First-principles data

| formula | symmetry | theory | ΔEf [eV/atom] | measured |
|---|---|---|---|---|
| neltnerite (CaMn6SiO12) | - | r2SCAN+U | -2.38 | - |
| orthorhombic SrCu4Si2 | Cmmm | r2SCAN | -0.23 | - |
| orthorhombic Ba3Sc2F12 | Immm | r2SCAN | -4.20 | - |
| triclinic CdBiAs | P1 | r2SCAN+rVV10 | 0.06 | - |
| rhombohedral Sc2Fe3Al | R-3m | r2SCAN | -0.25 | - |
| orthorhombic Zr3InN | Cmcm | r2SCAN | -1.06 | - |
| rhombohedral Ba3Pt2 | R-3 | r2SCAN | -0.77 | - |
| rhombohedral Sr2CuO2Br | R-3m | r2SCAN+U+rVV10 | -2.33 | - |
| tetragonal Pd5InAl2 | I4/mmm | r2SCAN | -0.76 | - |
| langasite-type La3Ga5ZrO14 | - | r2SCAN | -2.88 | - |
| Pd3AgBi | Cm | r2SCAN+rVV10 | -0.17 | - |
| orthorhombic Sr3SiO | Pnma | r2SCAN+rVV10 | -1.53 | - |
| cubic TiNiSb | F-43m | r2SCAN | -0.56 | - |
| Y3Zr2N4 | C2/m | r2SCAN | -1.73 | - |
| Sr2Ge3O8 | C2/m | r2SCAN | -2.31 | - |
| tetragonal Ba3InSe4Cl | I4/mcm | HSE06 | -1.93 | - |
| monoclinic MgBi2 | C2/m | r2SCAN+rVV10 | -0.05 | - |
| hexagonal LuBeGe | P-6m2 | r2SCAN+rVV10 | -0.71 | - |
| ThRh2Au | P4/mmm | r2SCAN | -0.81 | - |
| tetragonal Ti5Bi4 | I4/m | r2SCAN | -0.26 | - |
| hexagonal GdInO3 (gadolinium indate) | P6_3cm | r2SCAN | -2.79 | - |
| orthorhombic samarium orthoaluminate | - | r2SCAN+rVV10 | -3.69 | formation enthalpy -1790 kJ/mol (perovskite, 298 K) |
| monoclinic CaNb4O8 | Cm | HSE06 | -2.72 | - |
| orthorhombic YPtGe2 | Immm | r2SCAN | -0.94 | - |
| Mn3Fe | Immm | r2SCAN+rVV10 | 0.04 | - |
| BaSb2O6 | P-31m | r2SCAN | -2.08 | - |
| monoclinic CoPdAs4 | P2_1/c | r2SCAN | -0.25 | - |
| orthorhombic platinum monogermanide | - | r2SCAN+rVV10 | -0.47 | formation enthalpy -91 kJ/mol, or -0.47 eV per atom (by direct synthesis calorimetry) |
| rhombohedral Bi10Te3 | R-3m | HSE06+D3 | -0.10 | - |
| La4Pt2Bi | Cmcm | r2SCAN+rVV10 | -1.06 | - |
| tetragonal Ti2VMo2 | I4/mmm | r2SCAN | -0.03 | - |
| trigonal TaGeSi | P3_212 | r2SCAN | -0.30 | - |